When orthorhombic CuGeO3 (space group Pmma) is calculated with r²SCAN50 (remark: not the ground state), the calculated width of the largest electronic gap close to EF is 7.145 eV, the calculated gap between the highest occupied and lowest unoccupied levels is 7.145 eV and the maximum site-projected spin moment is 0.869 μ_B. Experiment gives it a band gap of 3.5 eV (orthorhombic chain germanate, optical absorption).
When a Hf(Ga) center in WZ GaAs (6.25% Hf substitution) is calculated with HISS (remark: doubtful: the moment doesn't fit the electron count, so bands are partly filled on this k-mesh), the calculated width of the largest electronic gap close to EF is 1.617 eV, the calculated gap between the highest occupied and lowest unoccupied levels is 0.000 eV, the total spin magnetic moment of the cell is 0.750 μ_B and the maximum site-projected spin moment is 0.230 μ_B. Experimentally, undoped GaAs (F-43m) has a band gap of 1.43 eV (bulk).